Mn3Sn (P63/mmc) / DFT (LDA) / calculated energy band gap 0.00 eV
tungsten disulphide (WS2) (P63/mmc, no. 194), 2D sheet, number of layers: 1 / PBE+D3(BJ) / calculated energy band gap 1.93 eV [expt.: WS2 (monolayer, P63/mmc): optical gap 1.96 eV (monolayer, 300 K, photoluminescence)]
PtAu3 (010) (C2/m, no. 12), 8.5 Å thick film / DFT (PBE) / calculated energy band gap 0.00 eV
MgCdZn2O4 (010) (Amm2, no. 38), 4.0 Å thick film / r²SCAN0+D4 / calculated energy band gap 0.00 eV
SiGeO4 (Cmmm, no. 65) / PBE0@PBE / calculated energy band gap 5.28 eV
α-germanium monoselenide (Pnma, no. 62) / DFT (LDA) / calculated energy band gap 0.58 eV [expt.: band gap 1.08 eV (powder, optical reflectance)]
GeSi5 (010) (Imm2, no. 44), 17.4-Å-thick slab passivated with hydrogen / HSE06@PBE / calculated energy band gap 1.41 eV
Ta2WMo2 (010) (Fmmm, no. 69), 9.1 Å thick film / DFT (LDA) / calculated energy band gap 0.00 eV
TiSnS2Se2 (Pm), sheet, 1 layer / PBE+rVV10L / calculated energy band gap 0.00 eV
CdCaAsCl (P-6m2), (11-20) surface, 9.3 Å film / DFT (PBE) / calculated energy band gap 1.52 eV
Zn4SSeTe2 (010) (Cm, no. 8), 10.4 Å thick film / HSE06@PBE / calculated energy band gap 2.59 eV
Rb2SnBr2Cl4 (I4/mmm, no. 139) / GW (G0W0@PBE) / calculated energy band gap 4.21 eV
Al4TaNb3O16 (Immm) / HSE06@PBE / calculated energy band gap 3.46 eV
magnesium germanium nitride (MgGeN2) (R-3m, no. 166), (10-10) surface, 4.3 Å thick film / HSE03 / calculated energy band gap 0.00 eV [expt.: MgGeN2 (Pna21): band gap 4.28 eV (film, optical transmittance)]
4H-zinc(II) sulfide (10-10), 6.7 Å thick film / DFT (PBE) / calculated energy band gap 2.14 eV [expt.: bulk ZnS (4H, P63mc): band gap 3.85 eV]
CdAl2HfO6 (P-3m1, no. 164) / DFT (PBE) / calculated energy band gap 1.81 eV
MgCdZn3Se5 (Imm2, no. 44) / HSEsol / calculated energy band gap 2.17 eV
CdZnTe2 (110) (I-42d, no. 122), 6.7 Å thick film / HSE06@PBE / calculated energy band gap 2.28 eV
ZrTi2SnTe8 (P2/m, no. 10) / PBE+D3(BJ) / calculated energy band gap 0.00 eV
zirconium titanate (ZrTiO4) (C2/m, no. 12) / DFT (LDA) / calculated energy band gap 3.08 eV [expt.: ZrTiO4 (alloy, Pbcn): band gap 3.65 eV (diffuse reflectance at room temperature)]
Na2ReI3Br3, 2D sheet / DFT (r2SCAN) / calculated energy band gap 1.69 eV
BaAgAs (11-20) (P63/mmc, no. 194), 11.4 Å thick film / HSE06+D3(BJ) / calculated energy band gap 0.62 eV
rock-salt LaSe (Fm-3m), (001) surface, 9.2 Å film / DFT (PBEsol) / calculated energy band gap 0.00 eV [expt.: bulk LaSe (NaCl type, Fm-3m): band gap 0 eV (a metal, no gap)]
H2YGaO4 (Pm, no. 6) / GW (G0W0@PBE) / calculated energy band gap 4.96 eV
hafnium dioxide (HfO2) (Pca21, no. 29) / RPBE / calculated energy band gap 4.66 eV [expt.: HfO2 (monoclinic, P21/c): band gap 5.7 eV]
β-brass (CuZn) (Pm-3m), (110) surface, 6.2 Å film / PBE+D3(BJ) / calculated energy band gap 0.00 eV [expt.: bulk CuZn (Pm-3m): band gap 0 eV (metallic, no gap)]
Na2CoRuO4 (C2/m, no. 12) / DFT (PBEsol) / calculated energy band gap 0.00 eV
AlGaTeSe (P3m1, no. 156) / GW (G0W0@PBE) / calculated energy band gap 1.39 eV
FeNiB (010) (Ima2, no. 46), 7.5 Å thick film / DFT (r2SCAN) / calculated energy band gap 0.00 eV
ThPb (11-20) (R-3m, no. 166), 8.7 Å thick film / DFT (PBEsol) / calculated energy band gap 0.00 eV
CsGeBr2Cl (Cm) / GW (G0W0@LDA) / calculated energy band gap 2.59 eV
HfZr3O8 (I-42m, no. 121) / HSE06@PBE / calculated energy band gap 6.19 eV